Calculated properties

[revPBE+D3(BJ)] La2O2In2Se3S, freestanding sheet, in the unit cell of La2O2Bi2Se3S: theoretical electronic band gap = 0.00 eV
[r2SCAN] Pb3ZrNb2O9 (P4/mmm), +2% biaxial strain in the (001) plane: a = 4.172 Å, c-axis length = 12.15 Å, calculated density = 8.186 g/cc, mean nearest-neighbour distance = 2.217 Å, minimum first-shell coordination distance d_min of Zr = 2.085 Å, longest Zr bond length in the first coordination shell = 2.086 Å
[r²SCAN+D3(BJ)] WMoS2Se2 (P-3m1, #164), uniaxial [1-100] strain of +1%, laterally clamped (remark: doubtful): me* = 0.72 mₑ
[MACE-MPA-0+D3(BJ) (machine-learned potential)] LuNbP2I2 (Pm), +4.5% biaxial strain in the (100) plane, other dimensions held: strain energy Es = 29.88 meV atom⁻¹, average in-plane stress (tensile positive) = 3.748 GPa
[PBE0@PBE] GeSiO4 (P21, #4), uniaxial [001] strain of +1.6%, laterally clamped: theoretical electronic band gap = 6.88 eV
[PBE] Ta2O5 (Cmmm, #65), under biaxial strain of -1.5% in the (001) plane: volume = 13.7 Å^3/atom; vs measured: unstrained Ta2O5 (Pmmm): volume 12.73 Å³/atom (diffraction)
[r2SCAN] Cu4In3GaO8 (P2/m, #10), ε_[100] = +3%, uniaxial: theoretical electronic band gap = 0.68 eV
[PBEsol] MoS2, freestanding sheet, -0.8% in-plane uniaxial strain perpendicular to the shortest lattice vector: valence band maximum below the vacuum level = 5.93 eV
[r2SCAN] TiSiO4 (P2, #3) (remark: doubtful: it includes the strain energy of another functional's geometry): enthalpy of formation = -3.11 eV per atom
[PBEsol] orthorhombic PtGe, under biaxial strain of +1% in the (001) plane: volume = 16.3 Å^3/atom; vs measured: unstrained PtGe (Pnma): volume 16.14 Å³/atom (diffraction)
[PBE] cubic GeS (Fm-3m, #225): enthalpy of formation = -0.23 eV per atom; vs measured: GeS (orthorhombic, Pnma): formation enthalpy -69 kJ/mol
[SevenNet-l3i5+D3(BJ) (machine-learned potential)] K3Cl2I (P-6m2, #187), pressure: 8 GPa: volume = 26.7 Å^3/atom
[LDA] B2 MnAu: density of electronic states g(E) within roughly 0.4 eV on either side of the Fermi level = 0.642 states/eV per atom, max. atomic spin moment ms = 3.663 μ_B; vs measured: MnAu (distorted CsCl type, P4/mmm): ordered moment 3.5 μB (for Mn)
[PW91] Sc2LaAlO6 (R3, #146) (remark: doubtful: it includes the strain energy of another functional's geometry): enthalpy of formation = -3.50 eV per atom
[PBE+U] W2Fe4O9 (P-3c1): volume = 11.3 Å^3/atom
[LAK] TiMo (R-3m): density of electronic states g(E) within roughly 0.2 eV on either side of the Fermi level = 1.130 states/eV per atom, mean Fermi velocity ⟨vF⟩ = 4.053 10⁵ m/s, energy relative to the Cmmm phase = 271.3 meV atom⁻¹
[r²SCAN+D3(BJ)] Cd4ZnHgTe6 (Pm), +0.75% uniaxial strain along [010]: directionally averaged hole effective mass (harmonic mean) = 0.192 mₑ
[r²SCAN+D3(BJ)] NbMoS4 (P-3m1, #164), +1.6% equibiaxial strain in (0001), other strain components zero: mean nearest-neighbour distance = 2.448 Å, minimum first-shell coordination distance d_min of S = 2.432 Å, longest S bond length in the first coordination shell = 2.466 Å
[LDA] Ti3MoSi3Ge (Pmm2, #25), under biaxial strain of +2.4% in the (001) plane: density of electronic states g(E) within roughly 0.2 eV on either side of the Fermi level = 0.625 states/eV per atom
[GFN1-xTB (tight binding)] NbWS3Se (P3m1, #156): lowest ω_opt(Γ) (< 0 if imaginary) = 12.71 cm-1
[PET-OMat-S+D3(BJ) (machine-learned potential)] TiSn2SSe5 (P3m1, #156): K0 = 35 GPa
[PBE] MoTe2, sheet, +0.5% biaxial strain in its plane: me* = 0.54 mₑ
[PBEsol] RhO2, freestanding sheet, strained +1% along both in-plane axes: work function = 6.88 eV
[r2SCAN] GeSe, freestanding sheet, +2% in-plane uniaxial strain perpendicular to the shortest lattice vector: theoretical electronic band gap = 1.01 eV
[vdW-DF-C09] BaMnIrAs2 (I-4m2, #119): enthalpy of formation = -0.60 eV per atom
[PBEsol] CdGePAs (R3m, #160), ε_[0001] = -3%, uniaxial: volume = 23.9 Å^3/atom
[MACE-MPA-0 (machine-learned potential)] WMo (Ama2, #40), under biaxial strain of -0.8% in the (010) plane: volume = 15.9 Å^3/atom
[PET-OMat-S (machine-learned potential)] In2AsAl2N5 (R3m): lowest ω_opt(Γ) (< 0 if imaginary) = 59.48 cm-1
[PW91] CdAl2Se2Te2 (C2), +3% biaxial strain in the (001) plane, other dimensions held: theoretical electronic band gap = 1.51 eV
[r2SCAN] K3FeTi7O17 (Cm, #8): theoretical gap between occupied and unoccupied bands at the sampled k-points (may overestimate the band gap, reported as 0 below 0.1 eV) = 1.48 eV
[PBE] ScAu2FeO4 (C2/m, #12), under biaxial strain of +0.5% in the (001) plane: volume = 13.6 Å^3/atom
[PET-OMAD-S (machine-learned potential)] NbMoSe2S2 (P3m1, #156), ordered P3m1 structure with 10% unlike-atom pairs (remark: doubtful: it includes the strain energy of another functional's geometry): configurational energy relative to the ordered P3m1 structure containing 40% unlike pairs = 3.365 meV atom⁻¹